Computed values

With MACE-MPA-0 (machine-learned potential), we obtain for GdPtHgMg (space group F-43m) (at 4.5 GPa) a cell volume per atom of 20.4 Å³/atom.
With r2SCAN meta-GGA, we obtain for ordered Ta0.5Nb0.5VO5 (space group Pm) (+1.2% equibiaxial strain in (100)) a unit-cell parameter a of 3.932 Å, a b-axis length of 3.758 Å, a lattice parameter c of 12.49 Å, a mass density of 4.818 g/cm³, a nearest-neighbor distance averaged over all atoms of 1.778 Å and a d_max from V to its first coordination shell of 2.103 Å.
With rev-vdW-DF2, we obtain for TiTaC2 (titanium tantalum carbide) (space group R3m) a cell volume per atom of 13.5 Å³/atom.
Calculations on Co (space group Fm-3m) with CHGNet 0.3.0 (machine-learned potential) yield a VRH shear modulus G of 45.79 GPa, a Hill Young's modulus EH of 122.0 GPa, a C11 of 146.1 GPa, a C12 of 108.3 GPa, a C44 of 81.51 GPa and a Voigt-Reuss-Hill Poisson ratio ν_VRH of 0.332. In the lab, it shows a Young's modulus of 199.7 GPa (β (fcc), 298 K), a C11 of 225 GPa (298 K), a C12 of 160 GPa (298 K), a C44 of 92 GPa (298 K) and a Poisson's ratio of 0.337 (β (fcc), 298 K). In the lab, Co (P63/mmc) shows a shear modulus of 74.82 GPa (polycrystal, 298 K).
With r2SCAN meta-GGA, we obtain for a 2D slab of VSe2 (vanadium selenide) (remark: doubtful) a DOS within ~0.2 eV of EF of 0.379 states/eV per atom and a largest on-site spin moment of 1.055 μ_B.
Calculations on BAlAs2 (space group P3m1) with PET-OMat-S (machine-learned potential) yield a cell volume per atom of 18.7 Å³/atom.
With DFT (PBE), we obtain for a 2D slab of GaS (gallium sulfide) (in-plane uniaxial ε = +6%, ⊥ shortest lattice translation) (remark: without LO-TO splitting) a highest Γ-point phonon frequency of 341 cm^-1.
Calculations on 2H-AlP with r2SCAN meta-GGA yield a unit-cell parameter a of 3.862 Å, a lattice parameter c of 6.346 Å, a mass density of 2.348 g/cm³, a nearest-neighbor distance averaged over all atoms of 2.367 Å, a shortest bond length from P to its first coordination sphere of 2.367 Å and a d_max from P to its first coordination shell of 2.377 Å. In experiments on AlP (cubic, F-43m), the density is 2.4 g/cm³ (300 K).
With r2SCAN meta-GGA, we obtain for calcite-type GaBO3 a mass density of 4.982 g/cm³, a nearest-neighbor distance averaged over all atoms of 1.500 Å, a unit-cell parameter a of 4.572 Å, a lattice parameter c of 14.20 Å and an average of the 6 shortest interatomic distances from the Ga site of 1.992 Å. In the lab, it shows a = 4.571, c = 14.192 Å (single crystal, 293 K, single-crystal X-ray diffraction).
Calculations on Ca2YInSe5 (space group Cmc21) with r2SCAN meta-GGA yield a calculated band-gap energy of 1.82 eV.
Calculations on intermetallic LiAg7 (space group Fm-3m) (uniaxial [110] strain of +0.8%) with RPBE yield a DOS within ~0.2 eV of EF of 0.272 states/eV per atom.
Calculations on CuS (copper sulfide) (space group P42/mmc) (under 10 GPa) with DFT-LDA yield a cell volume per atom of 15.5 Å³/atom. Experiment gives CuS (P63/mmc) at ambient pressure a volume of 17.01 Å³/atom (diffraction).
Calculations on Tl2MnCoBr6 (thallium manganese cobalt bromide) (space group P-3m1) with DFT (PBEsol) yield a DOS within ~0.2 eV of EF of 0.747 states/eV per atom, a DOS spin polarization near EF of -65.58 % and a largest on-site spin moment of 4.306 μ_B.
With DFT (PBEsol), we obtain for InBN2 (space group R3m) (remark: doubtful: it includes the strain energy of another functional's geometry) a formation energy per atom of 0.02 eV atom⁻¹.
With rev-vdW-DF2, we obtain for NbTaCSi (space group R3m) a calculated band-gap energy of 0.00 eV.
With DFT (PBEsol), we obtain for PbZnSSe (space group R3m) (remark: without LO-TO splitting) a highest Γ-point phonon frequency of 213 cm^-1.
With DFT (PBEsol), we obtain for MoFeGa (space group I4mm) (+2.4% uniaxial strain along [001]) (remark: doubtful) a unit-cell parameter a of 2.808 Å, a lattice parameter c of 9.901 Å, a mass density of 9.421 g/cm³, a nearest-neighbor distance averaged over all atoms of 2.499 Å, a shortest bond length from Ga to its first coordination sphere of 2.481 Å and a d_max from Ga to its first coordination shell of 3.064 Å.
Calculations on zinc-blende ZnS (space group F-43m) with DFT (PBEsol) yield a VRH shear modulus G of 34.95 GPa, a Hill Young's modulus EH of 91.35 GPa, a C11 of 107.0 GPa, a C12 of 64.69 GPa and a C44 of 48.97 GPa. When it is measured, the shear modulus is 33 GPa (cubic, polycrystal, 293 K, isotropic average from single-crystal data), the Young's modulus is 74 GPa (polycrystal, CVD, treated at high temperature and pressure), the C11 is 98.1 GPa (zinc blende), the C12 is 62.7 GPa (zinc blende) and the C44 is 46.1 GPa (zincblende, 300 K).
With AM05, we obtain for LiYPCl (space group R3m) (+1.5% biaxial strain in the (0001) plane) an electron effective mass m* of 0.81 m0.
With rSCAN, we obtain for GaAlNP (space group R3m) a DOS within ~0.2 eV of EF of 0.125 states/eV per atom.
With MACE-MPA-0 (machine-learned potential), we obtain for HfCoSiGe (space group Pm) a formation energy per atom of -0.38 eV atom⁻¹.
Calculations on Os2N3F3 (space group C2) with DFT (PBEsol) yield a mass density of 8.164 g/cm³, a nearest-neighbor distance averaged over all atoms of 1.879 Å, a unit-cell parameter a of 8.370 Å, a b-axis length of 5.141 Å, a lattice parameter c of 4.557 Å and a cell angle beta (conventional cell) of 95.84 degrees.
Calculations on HfSi5N8 (space group I-4) with HSE06@PBE yield a calculated direct band gap of 4.847 eV.
Calculations on a 2D slab of BaBrI with DFT (PBEsol) (remark: doubtful) yield a hole effective mass (harmonic mean over directions) of 1.300 m0.